First-principles data

r²SCAN run on EuPdZnAl2 (space group Fmm2, #42) finished: net magnetic moment μ = 1.4 μB per atom
GGA-PBEsol run on CrAlH6 (space group R-3, #148) finished: compression modulus = 36 GPa
LDA run on VCo2Zn (space group P4/mmm, #123) finished: lowest optical phonon frequency at Γ (imaginary shown as negative) = 180.6 cm⁻¹
GGA-PBEsol run on YLuV2Se8 (space group I-4), +1.5% biaxial strain in the (001) plane, other dimensions held finished: lowest optical phonon frequency at Γ (imaginary shown as negative) = 37.53 cm⁻¹
GGA-PBEsol run on CsKPdBr4 (space group I-4m2, #119) finished: mh* (harmonic average over directions) = 3.020 m_e, Hill shear modulus = 5.59 GPa, modulus of elasticity (Hill average) = 14.22 GPa, maximum zone-centre vibrational frequency of the computational cell = 254.5 cm⁻¹, formation energy referenced to the I4/mmm phases of Cs2PdBr4 and K2PdBr4 = 14.63 meV/atom, isotropic Poisson ratio (VRH) = 0.272
r²SCAN run on ZrPbTeSe6 (space group Cm, #8) finished: Debye temperature from elastic wave velocities = 152.6 K
r²SCAN+D3(BJ) run on CdZn3O4 (space group Amm2) finished: electron effective mass m* = 0.16 m_e
GGA-PBEsol run on ZrAgIn2 (space group P4/mmm, #123) finished: V/N = 20 Å^3/atom
r²SCAN run on full-Heusler TiFe2Ge (space group Fm-3m) finished: lowest optical phonon frequency at Γ (imaginary shown as negative) = 246.8 cm⁻¹
GFN1-xTB (tight binding) run on anatase TiO2 (space group I41/amd), -2% biaxial strain in the (100) plane finished: V/N = 10 Å^3/atom [experiment: unstrained TiO2 (I41/amd): volume 11.17 Å³/atom (diffraction)]
GGA-PBEsol run on VCr3W2 (space group Amm2) finished: calculated electronic band gap = 0.0 eV
MACE-MPA-0 (machine-learned potential) run on PtAu3 (space group P4/mmm, #123) finished: lowest optical phonon frequency at Γ (imaginary shown as negative) = 53.51 cm⁻¹
PET-OMAD-S+D3(BJ) (machine-learned potential) run on LaCl2I (space group R-3m, #166) finished: heat of formation = -1.9 eV/atom
r²SCAN run on Rb4Na2PAs (space group P-6m2) finished: D_calc = 2.936 g/cc, mean nearest-neighbour (NN) spacing = 3.344 Å, a = 5.364 Å, lattice parameter c = 11.21 Å, ⟨dNN⟩ (Rb site, 11-fold coordination) = 3.634 Å
HISS run on CuAuHgSiSe4 (space group I-4) finished: mh* (harmonic average over directions) = 0.256 m_e
r²SCAN run on V2In (space group I4/mmm), -1.5% uniaxial strain along [001] finished: a = 3.196 Å, lattice parameter c = 9.252 Å, D_calc = 7.613 g/cc, mean nearest-neighbour (NN) spacing = 2.621 Å, min. In–1NN distance = 2.853 Å, longest In bond length in the first coordination shell = 3.196 Å
GGA-PBEsol run on BaTiN2 (space group P4/nmm, #129) finished: heat of formation = -1.5 eV/atom
r²SCAN run on RhAsS (space group Pca2_1, #29) (remark: without LO-TO splitting) finished: ω_max(Γ) = 386 cm⁻¹
r²SCAN run on Hg8SeTe7 (space group P-4m2, #115), same cell size and shape as Cd8SeTe7 finished: mean nearest-neighbour (NN) spacing = 2.790 Å, ⟨dNN⟩ (Hg site, 4-fold coordination) = 2.817 Å
r²SCAN+D3(BJ) run on Cs2CaH2F2 (space group I4/mmm) finished: heat of formation = -2.0 eV/atom
GGA-PBEsol run on In2S2Se (space group Imm2, #44) (remark: without LO-TO splitting) finished: ω_max(Γ) = 293 cm⁻¹
rVV10 run on ScOBr (space group C2/m) finished: V/N = 20 Å^3/atom [experiment: ScOBr (Pmmn): volume 20.36 Å³/atom (293 K, diffraction)]
TM run on Mo2PtNi (space group Pmmm) finished: V/N = 14 Å^3/atom
WC run on Mg2IrPtCu4 (space group I4/mmm, #139) finished: D(E) averaged from about 0.2 eV below to about 0.2 eV above EF = 0.324 states/eV per atom